{"compound": "ScAgLiAl", "space_group": "F-43m", "method": "BLYP", "calculated band gap [eV]": 0.00}
{"compound": "C14H8Se2", "space_group": "P21/c, #14", "method": "HSE06+D3", "calculated band gap [eV]": 3.22}
{"compound": "Co2S", "space_group": "Cmcm, #63", "method": "SCAN+rVV10", "calculated band gap [eV]": 0.00}
{"compound": "Na3InCl6", "space_group": "R3, #146", "system": "at 3 gigapascals", "method": "LDA", "calculated band gap [eV]": 3.61}
{"compound": "Sc4GaC2Bi", "space_group": "P-6m2", "system": "on the lattice of Sc4GaC2Sb", "method": "HSE06", "calculated band gap [eV]": 0.00}
{"compound": "thortveitite (Sc2Si2O7)", "space_group": "C2/m", "method": "LDA", "calculated band gap [eV]": 4.35}
{"compound": "Au3Ag4Co2In3", "space_group": "P3m1, #156", "method": "PBEsol", "calculated band gap [eV]": 0.00}
{"compound": "ScNi3Si2", "space_group": "P6/mmm, #191", "method": "r²SCAN", "calculated band gap [eV]": 0.00}
{"compound": "HfTa2Pt2S10", "space_group": "C2/m, #12", "method": "MS1", "calculated band gap [eV]": 0.00}
{"compound": "Pb2SeS3", "space_group": "Pmc21, #26", "method": "HSE06", "calculated band gap [eV]": 0.51}
{"compound": "HgZnO2", "space_group": "R-3m, #166", "system": "(10-10) in-plane biaxial strain of -0.8%", "method": "optB88-vdW", "remark": "doubtful: a label or description may not fit the structure that was computed", "calculated band gap [eV]": 0.88}
{"compound": "HfZr3Sb2P2", "space_group": "P3m1", "method": "HSE12s+SOC", "calculated band gap [eV]": 0.00}
{"compound": "Ni4AgSn2Sb", "space_group": "I4/mmm, #139", "system": "at the lattice parameters of Ni4InSn2Sb", "method": "HSE06", "calculated band gap [eV]": 0.00}
{"compound": "Y6UO12", "space_group": "R-3, #148", "method": "HISS", "calculated band gap [eV]": 4.67}
{"compound": "orthorhombic CuGeO3", "space_group": "Pmma, #51", "system": "shear strain of +1.5% between the [001] and [100] directions", "experimental value": "unstrained CuGeO3 (orthorhombic chain germanate, Pmma): band gap = 3.5 eV (optical absorption)", "method": "HSE06+D3(BJ)", "calculated band gap [eV]": 3.34}
{"compound": "C4H10N2O4", "space_group": "Pccn", "system": "+2% biaxial strain in the (010) plane", "method": "r2SCAN+D3(BJ)", "calculated band gap [eV]": 5.66}